First-principles data

Ga4SeS3 in P3m1 was studied in GW (G₀W₀@PBE), where its theoretical band-gap energy equals 2.22 eV.
Within PBEsol, a free-standing 2D crystal of MoTe2 (biaxial strain ε_∥ = -0.5%) is found to have a theoretical band-gap energy of 1.21 eV.
Nb2AlC MAX phase in P63/mmc (biaxial ε_∥ = +0.75%, (0001) plane) was studied in PBE, where its theoretical band-gap energy equals 0.00 eV. When unstrained Nb2AlC (P63/mmc) is measured, the band gap is 0 eV (a metal, no gap).
Within PBEsol, Ga4AlAs2Sb3 in R3m is found to have a theoretical band-gap energy of 0.00 eV.